Computed values

orthorhombic CsPdH3 in Immm was studied in r2SCAN, where its electronic dielectric permittivity ε_el (r2SCAN meta-GGA) equals 3.35. Within r2SCAN, tetragonal ordered In0.5Al0.5P in P-4m2 is found to have an electronic dielectric permittivity ε_el (r2SCAN meta-GGA) of 8.32. orthorhombic RbNaMgCl4 in Pmc21 was studied in r2SCAN, where its electronic dielectric permittivity ε_el (r2SCAN meta-GGA) equals 2.58. Within r2SCAN, hexagonal BN in P63mc is found to have an electronic dielectric permittivity ε_el (r2SCAN meta-GGA) of 3.14. In experiments on BN (F-43m), the electronic permittivity is 4.5. tetragonal AgBe2AlTe4 in I-4 was studied in r2SCAN, where its electronic dielectric permittivity ε_el (r2SCAN meta-GGA) equals 7.39. monoclinic Ge2Te3 in C2 was studied in r2SCAN, where its electronic dielectric permittivity ε_el (r2SCAN meta-GGA) equals 9.84. Within r2SCAN, Zn2Ga10SiAs2Te13 in P1 is found to have an electronic dielectric permittivity ε_el (r2SCAN meta-GGA) of 8.86. Within r2SCAN, NiSi3P4 in I-42m is found to have an electronic dielectric permittivity ε_el (r2SCAN meta-GGA) of 16.02. Within r2SCAN, MgGeF6 in R-3 is found to have an electronic dielectric permittivity ε_el (r2SCAN meta-GGA) of 2.00. tetragonal ordered Hf0.75Zr0.25O2 in I-42m was studied in r2SCAN, where its electronic dielectric permittivity ε_el (r2SCAN meta-GGA) equals 4.81. tetragonal ordered Mg0.2Cd0.8S in I-4 was studied in r2SCAN, where its electronic dielectric permittivity ε_el (r2SCAN meta-GGA) equals 5.04. hexagonal ZnAl3ZrN5 in P63mc was studied in r2SCAN, where its electronic dielectric permittivity ε_el (r2SCAN meta-GGA) equals 5.74. monoclinic BaPtH3 in C2/c was studied in r2SCAN, where its electronic dielectric permittivity ε_el (r2SCAN meta-GGA) equals 6.67. double perovskite Ba2MgWO6 in Fm-3m was studied in r2SCAN, where its electronic dielectric permittivity ε_el (r2SCAN meta-GGA) equals 4.22. Within r2SCAN, monoclinic Mg5CdS6 in C2/m is found to have an electronic dielectric permittivity ε_el (r2SCAN meta-GGA) of 5.28. Within r2SCAN, tetragonal CuMg2InTe4 in I-42m is found to have an electronic dielectric permittivity ε_el (r2SCAN meta-GGA) of 7.43. Within r2SCAN, hexagonal Lu2O2Se in P63/mmc is found to have an electronic dielectric permittivity ε_el (r2SCAN meta-GGA) of 5.27. Within r2SCAN, tetragonal Y2O2Te in I4/mmm is found to have an electronic dielectric permittivity ε_el (r2SCAN meta-GGA) of 6.30. rhombohedral LaPaO4 in R-3m was studied in r2SCAN, where its electronic dielectric permittivity ε_el (r2SCAN meta-GGA) equals 5.02. tetragonal ordered Ge0.25Si0.75 in P-4m2 was studied in r2SCAN, where its electronic dielectric permittivity ε_el (r2SCAN meta-GGA) equals 12.29. CuGaSi2As4 in I-4 was studied in r2SCAN, where its electronic dielectric permittivity ε_el (r2SCAN meta-GGA) equals 13.48. rhombohedral LaFe3IrSb12 in R-3 was studied in r2SCAN, where its electronic dielectric permittivity ε_el (r2SCAN meta-GGA) equals 27.36. Within r2SCAN, gallogermanate bromide sodalite (Na4Ga3Ge3O12Br) is found to have an electronic dielectric permittivity ε_el (r2SCAN meta-GGA) of 2.54. Within r2SCAN, tetragonal MgBe4Se5 in I-4 is found to have an electronic dielectric permittivity ε_el (r2SCAN meta-GGA) of 5.34.